Computed values

compound; space group; theory; formation enthalpy [eV/atom]; expt.
C4OS5; P21; r2SCAN+D4; 0.10; -
Co2(PO4)Cl; I41/amd; r2SCAN+U+rVV10; -1.69; -
K3Ni2F8; Amm2; r2SCAN+U; -2.59; -
InNb2CTe2; P-3m1; DFT (r2SCAN); -0.46; -
Li3Fe5S8; I-4; r2SCAN+rVV10; -0.81; -
CoFeF6; P4/mmm; r2SCAN+U; -2.37; -
selenium(IV) oxide; Pm; r2SCAN+rVV10; -0.71; SeO2 (P42/mbc): formation enthalpy -0.77767 eV/atom (298 K)
orthorhombic sodium perchlorate; Cmcm; DFT (r2SCAN); -0.65; formation enthalpy -383.3 kJ/mol (298.15 K, evaluated thermochemical table)